Task: estimate the r2SCAN meta-GGA result for a (112̄0)-cut slab of BaCdOS (about 8 Å thick (on the ordered crystal's own axes)).
Answer: conduction band minimum below the vacuum level 2.2 eV

Task: estimate the HSE12s result for a sheet of TiMnS4 (space group P2/m) (2 layers).
Answer: theoretical band gap 0.0 eV

Task: estimate the GGA-PBEsol result for In2Al3PAs4 (space group Cm).
Answer: directionally averaged hole effective mass (harmonic mean) 0.358 m0, Hill-averaged shear modulus GH 34.92 GPa, Hill Young's modulus EH 89.38 GPa, Poisson's ratio (Hill) 0.280 and empirical Vickers hardness estimate 5.272 GPa

Q: What does r2SCAN meta-GGA give for a (11-20) film of SrCu3 (about 10 Å thick) (remark: doubtful)?
A: The density of states N(E) averaged over approximately EF ± 0.2 eV is 0.497 states/eV per atom.

Task: estimate the r2SCAN+rVV10 result for Ti4RuFe3 (space group P4/mmm).
Answer: theoretical band gap 0.0 eV

Task: estimate the HSE12 result for Pt₅NiCu₄ (space group P4/mmm).
Answer: density of states N(E) averaged over approximately EF ± 0.2 eV 0.337 states/eV per atom, spin polarisation near the Fermi level -8.08 % and maximum local spin moment 1.432 μB

Task: estimate the r2SCAN meta-GGA result for the (001) surface of HgSn3SbAs (space group P21/m) (8.9 Å film).
Answer: average nearest-neighbour interatomic distance 2.908 Å, distance between the top and bottom atomic planes of the slab 6.574 Å and min. internuclear distance 2.786 Å

Task: estimate the r2SCAN+SOC result for a (010)-oriented surface of BaPt₂InSn (space group P2₁/m) (7.0 Å film) (remark: doubtful: it includes the strain energy of another functional's geometry).
Answer: E_surf 0.8 J m⁻²

Task: estimate the PBEsol+DMFT result for a neutral vanadium monovacancy (site 1 of 2) in V₂Mn₄GeSi (space group P4/mmm) (32-atom cell).
Answer: largest long-lived d-shell local moment in the paramagnetic state 1.221 μB and largest instantaneous d-shell moment m_inst 2.239 μB

Task: estimate the optB86b-vdW result for Cl substituting for Se (next to 3 Pd) in PtPd2Te4Se2 (space group Cm) (1 in 6) (remark: doubtful: the average over energy may be far from the value at the Fermi level itself, and can even change the other way).
Answer: density of states N(E) averaged over approximately EF ± 0.4 eV 0.417 states/eV per atom

Q: What does HSE06 hybrid DFT give for indium niobate (InNbO₄) (space group C2/c)?
A: The lattice parameter a is 6.948 Å, the unit cell dimension b is 11.15 Å, the c is 4.913 Å, the crystal density is 6.447 g/cm3, the average nearest-neighbour interatomic distance is 1.932 Å and the β (conventional cell) is 132.6 deg.

Task: estimate the Stillinger-Weber (force field) result for Hg₂Zn₆S₆TeSe (space group Pm).
Answer: Hill-averaged shear modulus GH 27.24 GPa, Hill Young's modulus EH 73.77 GPa, highest zone-center phonon frequency of the computed cell 453.2 1/cm, formation energy referenced to the R3m phases of HgZn₃S₃Te and HgZn₃S₃Se 5.766 meV per atom, Poisson's ratio (Hill) 0.354 and vL (polycrystal) 4.665 km/s

Q: What does GGA-PBEsol give for the (001) surface of TiCo (space group Cmcm) (4.0 Å film)?
A: The E_vac − EF is 4.1 eV.

Q: What does HSEsol give for a (010)-oriented surface of Sc₃Hf₂ZrN₆ (space group C2/m) (9.5 Å film) (remark: doubtful: the k-mesh, or the interpolation on it, may be too coarse)?
A: The E_vac − EF is 2.7 eV.

Q: What does r2SCAN meta-GGA give for a neutral S monovacancy (site 1 of 2) in Y₈C₃NS₄ (space group R3̄m) (32-atom cell)?
A: The mean radial shift ⟨Δr⟩ of the defect's first neighbours (negative if inward) is -0.003 Å and the maximum atomic displacement in the host lattice is 0.037 Å.

Q: What does SevenNet-0 (machine-learned potential) give for BaZnGe (space group Cmcm)?
A: The atomic volume is 28 Å³/atom.
In the lab, BaZnGe (P63/mmc) shows a volume of 27.68 Å³/atom (diffraction).